crystal	space group	system	method	remark	result	measured
Mo2Si	I4/mmm	-	TPSS	-	atomic volume 14 Å^3/atom	-
AlVO4 (aluminum vanadate)	Fd-3m	-	PET-MAD-S 1.6 (machine-learned potential)	-	single-crystal elastic constant C44 115.5 GPa; Poisson's ratio (Voigt–Reuss–Hill average) 0.350	-
Ti6In2O	P-3m1	-	DFT (r2SCAN)	without LO-TO splitting	highest phonon wavenumber at q = 0 (without LO–TO splitting) 454 cm^-1	-
Ca2Sb2O7	P-1	-	DFT-PBEsol	-	m_e* 0.39 mₑ	-
Li3SbS4 (lithium thioantimonate)	P-43m	-	PBEsol+D3(BJ)	-	calculated minimum direct energy gap 1.273 eV	-
HfW2TiO8	Cmmm	-	PBEsol+DMFT	-	max. long-lived d moment (PM state) 0.056 μB; largest equal-time local magnetic moment of any d shell 1.159 μB; quasiparticle mass enhancement 1.018	-
NaLiCa2SbP	Pm	-	HSEsol	-	calculated band gap 1.7 eV	-
CuSiS3	C2/m	-	EV93	-	calculated band gap 0.0 eV	-
GaPOS3	P1	-1.2% strain applied along the [001] axis	DFT (r2SCAN)	-	atomic volume 21 Å^3/atom	-
CoGeSi	F-43m	-	MACE-MPA-0 (machine-learned potential)	-	atomic volume 14 Å^3/atom	-
CuHg2BSe2S2	Pmn21	-	DFT (r2SCAN)	-	calculated band gap 0.5 eV	-
RuCo2Al3	P4/mmm	-	MS1	-	ΔH_f -0.7 eV per atom	-
La4AsPBr4	C2/m	-	r2SCAN+SOC	doubtful: it includes the strain energy of another functional's geometry	ΔH_f -2.2 eV per atom	-
LiAlO2 (lithium aluminate)	I41/amd	-	DFT (r2SCAN)	-	direction-averaged lattice contribution to the thermal conductivity at 300 K 24.02 W/(m K); lattice contribution to the thermal conductivity normal to the c axis at 300 K 25.43 W/(m K); c-axis lattice thermal conductivity at 300 K 21.18 W/(m K); orientation-averaged phonon thermal conductivity at 300 K for isotopically pure material 24.21 W/(m K)	LiAlO2 (P41212): thermal conductivity = 13.5 W/(m K) (300 K, experimental value quoted from Ortiz et al.)
Li2GeSe3	Imm2	+1% biaxial strain in the (001) plane	hybrid DFT (HSE06)	without LO-TO splitting	highest phonon wavenumber at q = 0 (without LO–TO splitting) 354 cm^-1	-
Ti2Co2Al	Immm	-	DFT-PBEsol	-	lowest zone-center optical phonon frequency (negative if imaginary) 117.4 cm^-1	-
Mo2CSi	P63/mmc	on the lattice of Ti2CSi	DFT (r2SCAN)	-	lowest zone-center optical phonon frequency (negative if imaginary) 66.26 cm^-1	-
WTiSiC3	P3m1	-	MACE-MPA-0 (machine-learned potential)	-	lowest zone-center optical phonon frequency (negative if imaginary) 82.49 cm^-1	-
Mg3Zn3S2Te4	P1	-	PET-OMat-S+D3(BJ) (machine-learned potential)	-	v_t (polycrystal) 2.047 km/s; θ_D from the mean sound velocity 228.0 K	-
Pt5Sn	P-62m	-	DFT-PBEsol	-	atomic volume 16 Å^3/atom	-
ZnAl4P4S	R3m	-	DFT (r2SCAN)	-	ΔH_f -0.8 eV per atom	-
SnSi5	Imm2	-3% strain applied along the [001] axis	DFT (LDA)	-	strain energy 6.284 meV atom⁻¹; σ (uniaxial, tension positive) -2.963 GPa	-
In4BAs2PSb2	Cm	(001) plane strained biaxially by -2.4%, remaining dimensions unchanged	DFT-PBEsol	without LO-TO splitting	highest phonon wavenumber at q = 0 (without LO–TO splitting) 601 cm^-1	-
Cs2LaLuS4	P-3m1	-	DFT (r2SCAN)	-	atomic volume 30 Å^3/atom	-
V4NbC4	I4/m	-	DFT-PBEsol	-	single-crystal elastic constant C33 525.0 GPa; single-crystal elastic constant C44 132.6 GPa; Poisson's ratio (Voigt–Reuss–Hill average) 0.253; isotropic aggregate V_P 8.429 km/s; v_t (polycrystal) 4.846 km/s; θ_D from the mean sound velocity 741.3 K	-
VSi	P213	-	PBEsol+DMFT	-	max. long-lived d moment (PM state) 0.178 μB; largest equal-time local magnetic moment of any d shell 1.867 μB; quasiparticle mass enhancement 1.242	-
Cd2Be2SSe3	Amm2	-	DFT-PBEsol	-	v_t (polycrystal) 2.360 km/s; θ_D from the mean sound velocity 284.3 K	-
NaCuO	I4/mmm	-	DFT (r2SCAN)	-	atomic volume 15 Å^3/atom	volume = 15.27 Å³/atom (diffraction)
Sc6WO12	R-3	-	DFT (r2SCAN)	-	ΔH_f -3.6 eV per atom	formation enthalpy = -6577.2 kJ/mol, or -3.5878 eV/atom
LaYO2F2	P4mm	-	DFT-PBEsol	-	largest normal-mode wavenumber at the simulation cell's Brillouin-zone center 573.8 cm^-1	-
Pb2TeCl2	P-3m1	-	WC	-	θ_D from the mean sound velocity 147.8 K	-
SrCaPd2Ga2	P-3m1	-	MACE-MPA-0 (machine-learned potential)	-	ΔH_f -0.7 eV per atom	-